Calculated properties

formula  space group  case  method  remark  result  lab value
Hg4Zn4SeSTe6  P1, no. 1  biaxial ε_∥ = +2.4%, (001) plane  r2SCAN meta-GGA  -  lattice parameter a 8.640 Å; unit-cell parameter b 8.647 Å; lattice parameter c 8.664 Å; calculated density 6.548 g cm⁻³; average nearest-neighbor distance 2.609 Å; shortest center-to-vertex distance in the Se coordination polyhedron 2.497 Å  -
potassium hexafluoroosmate(V)  #148  -  DFT (PBEsol)  -  lattice parameter a 7.500 Å; lattice parameter c 7.397 Å; calculated density 4.746 g cm⁻³; average nearest-neighbor distance 2.008 Å  a = 7.487, c = 7.487 Å (rhombohedral, X-ray powder diffraction)
NaYAg$_{2}$Cl$_{6}$  #146  under an applied pressure of 6 GPa  HSE06 hybrid DFT  -  lattice parameter a 6.686 Å; lattice parameter c 17.37 Å; calculated density 4.002 g cm⁻³; average nearest-neighbor distance 2.564 Å; ⟨d$_{NN}$⟩ (Y site, 6-fold coordination) 2.585 Å  -
PtSbS  P213  at 2 GPa  r2SCAN meta-GGA  -  lattice parameter a 6.207 Å; calculated density 9.692 g cm⁻³; average nearest-neighbor distance 2.533 Å; shortest center-to-vertex distance in the Sb coordination polyhedron 2.523 Å; distance from Sb to its farthest first-shell neighbor 2.628 Å; (V − V$_{0}$)/V$_{0}$ -1.710 %  PtSbS (ullmannite-type cubic, P213) at ambient pressure: a = 6.174 Å (300 K, powder X-ray diffraction)
OsS2Br12  C2/m  -  r2SCAN+rVV10  -  lattice parameter a 13.92 Å; unit-cell parameter b 11.19 Å; lattice parameter c 6.263 Å; calculated density 4.327 g cm⁻³; average nearest-neighbor distance 2.349 Å; conventional unit cell angle β 107.4 deg  -
BaCuPS4  I-4  +4.5% biaxial strain in the (001) plane  HSE06 hybrid DFT  -  lattice parameter a 7.110 Å; lattice parameter c 7.432 Å; calculated density 3.183 g cm⁻³; average nearest-neighbor distance 2.261 Å; shortest center-to-vertex distance in the S coordination polyhedron 2.056 Å; distance from S to its farthest first-shell neighbor 2.357 Å  -
PtPd3Ga4  R3  -  r2SCAN meta-GGA  -  lattice parameter a 6.960 Å; lattice parameter c 8.466 Å; calculated density 11.13 g cm⁻³; average nearest-neighbor distance 2.549 Å  -
CeRu2P2  I4/mmm, #139  -  DFT (PBEsol)  -  lattice parameter a 4.025 Å; lattice parameter c 9.651 Å; calculated density 8.586 g cm⁻³; average nearest-neighbor distance 2.498 Å  a = 4.042, c = 10.134 Å
C$_{10}$H$_{22}$Cl$_{4}$Se$_{2}$Sn  #15  under an applied pressure of 2 GPa  HSE06+D3  -  lattice parameter a 8.852 Å; unit-cell parameter b 11.23 Å; lattice parameter c 16.21 Å; calculated density 2.348 g cm⁻³; average nearest-neighbor distance 1.302 Å; shortest center-to-vertex distance in the Cl coordination polyhedron 2.391 Å  C10H22Cl4Se2Sn (C2/c): a = 9.186, b = 11.811, c = 17.178 Å (single crystal, 120 K, single-crystal X-ray diffraction, on the paper's own axes)
SnGe$_{3}$Se$_{2}$Te$_{2}$  #160  -  r2SCAN+rVV10  -  lattice parameter a 4.121 Å; lattice parameter c 42.69 Å; calculated density 5.948 g cm⁻³; average nearest-neighbor distance 2.778 Å; shortest center-to-vertex distance in the Ge coordination polyhedron 2.689 Å; distance from Ge to its farthest first-shell neighbor 3.197 Å  -
hexaindium heptasulfide  #11  biaxial ε$_{∥}$ = -1.5%, (001) plane  r2SCAN meta-GGA  -  lattice parameter a 9.031 Å; unit-cell parameter b 3.850 Å; lattice parameter c 17.61 Å; calculated density 5.054 g cm⁻³; average nearest-neighbor distance 2.610 Å; shortest center-to-vertex distance in the In coordination polyhedron 2.541 Å  In6S7 (P21/m): a = 9.088 Å (on the paper's own axes)
In$_{3}$Al$_{5}$PAs$_{7}$  #6  -  r2SCAN meta-GGA  -  lattice parameter a 7.113 Å; unit-cell parameter b 4.108 Å; lattice parameter c 13.60 Å; calculated density 4.388 g cm⁻³; average nearest-neighbor distance 2.470 Å; conventional unit cell angle β 99.93 deg  -
Rb2UBr6  Fm-3m, #225  -  DFT (PBEsol)  -  lattice parameter a 10.85 Å; calculated density 4.622 g cm⁻³; average nearest-neighbor distance 2.987 Å; shortest center-to-vertex distance in the Rb coordination polyhedron 3.836 Å; distance from Rb to its farthest first-shell neighbor 3.836 Å  -
Ge$_{3}$Bi$_{4}$  #215  under an applied pressure of 2 GPa  r2SCAN meta-GGA  -  lattice parameter a 6.026 Å; calculated density 7.997 g cm⁻³; average nearest-neighbor distance 2.744 Å; ⟨d$_{NN}$⟩ (Ge site, 4-fold coordination) 2.744 Å  -
USn$_{3}$  #123  biaxial ε$_{∥}$ = +4.5%, (110) plane  DFT (PBEsol)  -  lattice parameter a 4.612 Å; lattice parameter c 4.746 Å; calculated density 9.796 g cm⁻³; average nearest-neighbor distance 3.150 Å; shortest center-to-vertex distance in the Sn coordination polyhedron 3.150 Å; distance from Sn to its farthest first-shell neighbor 3.369 Å  unstrained USn3 (L12, Pm-3m): density = 9.95 g/cm³
Mg2ZnHgSSe3  Pm  at 2 GPa  HSE06 hybrid DFT  -  lattice parameter a 6.683 Å; unit-cell parameter b 4.102 Å; lattice parameter c 7.138 Å; calculated density 4.952 g cm⁻³; average nearest-neighbor distance 2.450 Å; shortest center-to-vertex distance in the S coordination polyhedron 2.422 Å  -
LiAcFeH$_{6}$  #156  uniaxial [0001] strain of -0.5%  HSE06 hybrid DFT  -  lattice parameter a 4.790 Å; lattice parameter c 4.449 Å; calculated density 5.556 g cm⁻³; average nearest-neighbor distance 1.746 Å; shortest center-to-vertex distance in the Li coordination polyhedron 1.971 Å; distance from Li to its farthest first-shell neighbor 1.971 Å  -
La$_{5}$YSb$_{6}$  #12  -  r2SCAN meta-GGA  -  lattice parameter a 7.966 Å; unit-cell parameter b 13.80 Å; lattice parameter c 7.967 Å; calculated density 6.091 g cm⁻³; average nearest-neighbor distance 3.215 Å; conventional unit cell angle β 109.5 deg  -
IrMn$_{7}$  #225  -  DFT (PBEsol)  -  lattice parameter a 7.042 Å; calculated density 10.97 g cm⁻³; average nearest-neighbor distance 2.490 Å; shortest center-to-vertex distance in the Ir coordination polyhedron 2.490 Å; distance from Ir to its farthest first-shell neighbor 2.490 Å  -
BaPdZn$_{3}$  #221  under an applied pressure of 6 GPa  r2SCAN meta-GGA  -  lattice parameter a 4.759 Å; calculated density 6.779 g cm⁻³; average nearest-neighbor distance 2.576 Å; shortest center-to-vertex distance in the Zn coordination polyhedron 2.379 Å; distance from Zn to its farthest first-shell neighbor 2.379 Å; (V − V$_{0}$)/V$_{0}$ -7.909 %  -
La$_{3}$Zn$_{2}$In$_{4}$  #12  -  DFT (PBEsol)  -  lattice parameter a 11.34 Å; unit-cell parameter b 4.782 Å; lattice parameter c 9.127 Å; calculated density 7.210 g cm⁻³; average nearest-neighbor distance 2.881 Å; conventional unit cell angle β 110.5 deg  -
L12 TiCo3  Pm-3m  -  DFT (PBEsol)  doubtful  lattice parameter a 3.553 Å; average nearest-neighbor distance 2.513 Å  a = 3.612 Å (295 K)
TiPt$_{2}$SSe$_{5}$  #156  biaxial ε$_{∥}$ = +1%, (0001) plane  r2SCAN+D3(BJ)  -  lattice parameter a 3.675 Å; lattice parameter c 16.39 Å; calculated density 7.494 g cm⁻³; average nearest-neighbor distance 2.509 Å; shortest center-to-vertex distance in the Pt coordination polyhedron 2.430 Å; distance from Pt to its farthest first-shell neighbor 2.503 Å  -
MgZn$_{7}$O$_{8}$  #8  biaxial ε$_{∥}$ = +1.6%, (100) plane  r2SCAN meta-GGA  -  lattice parameter a 10.42 Å; unit-cell parameter b 6.593 Å; lattice parameter c 7.514 Å; calculated density 5.265 g cm⁻³; average nearest-neighbor distance 1.979 Å; shortest center-to-vertex distance in the O coordination polyhedron 1.965 Å  -
Hf2ZrTiN4  C2/m  +3% biaxial strain in the (100) plane  r2SCAN meta-GGA  -  lattice parameter a 10.28 Å; unit-cell parameter b 3.265 Å; lattice parameter c 5.656 Å; calculated density 9.825 g cm⁻³; average nearest-neighbor distance 2.226 Å; shortest center-to-vertex distance in the Ti coordination polyhedron 2.264 Å  -
barium titanium selenide  #194  -  r2SCAN meta-GGA  -  lattice parameter a 7.083 Å; lattice parameter c 6.055 Å; calculated density 5.328 g cm⁻³; average nearest-neighbor distance 2.755 Å  a = 7.054, c = 6.033 Å (2H-BaNiO3 type)
MoPd$_{8}$  #139  biaxial ε$_{∥}$ = -0.75%, (001) plane  r2SCAN meta-GGA  -  lattice parameter a 8.201 Å; lattice parameter c 3.958 Å; calculated density 11.82 g cm⁻³; average nearest-neighbor distance 2.679 Å; shortest center-to-vertex distance in the Mo coordination polyhedron 2.688 Å; distance from Mo to its farthest first-shell neighbor 2.734 Å  -
Na$_{4}$Y$_{2}$ScInS$_{8}$  #12  biaxial ε$_{∥}$ = +2%, (100) plane  r2SCAN meta-GGA  -  lattice parameter a 13.40 Å; unit-cell parameter b 7.933 Å; lattice parameter c 8.136 Å; calculated density 3.204 g cm⁻³; average nearest-neighbor distance 2.705 Å; shortest center-to-vertex distance in the Y coordination polyhedron 2.721 Å  -
K$_{3}$SiH$_{7}$  #127  -  r2SCAN meta-GGA  -  lattice parameter a 7.447 Å; lattice parameter c 5.489 Å; calculated density 1.663 g cm⁻³; average nearest-neighbor distance 2.013 Å  -
Li3MgRh4Zn4  Cm  -  r2SCAN meta-GGA  -  lattice parameter a 5.932 Å; unit-cell parameter b 8.354 Å; lattice parameter c 6.664 Å; calculated density 7.404 g cm⁻³; average nearest-neighbor distance 2.587 Å; conventional unit cell angle β 102.7 deg  -
Mg2ZrPbO6  R3  +3% biaxial strain in the (0001) plane  HSE06 hybrid DFT  -  lattice parameter a 5.482 Å; lattice parameter c 13.99 Å; calculated density 6.062 g cm⁻³; average nearest-neighbor distance 2.086 Å; shortest center-to-vertex distance in the Mg coordination polyhedron 2.096 Å; distance from Mg to its farthest first-shell neighbor 2.225 Å  -
YCr$_{2}$AlO$_{6}$  #146  100% unlike-species pairs, R3 ordering  HSE06 hybrid DFT  -  lattice parameter a 5.123 Å; lattice parameter c 13.61 Å; calculated density 5.086 g cm⁻³; average nearest-neighbor distance 1.964 Å  -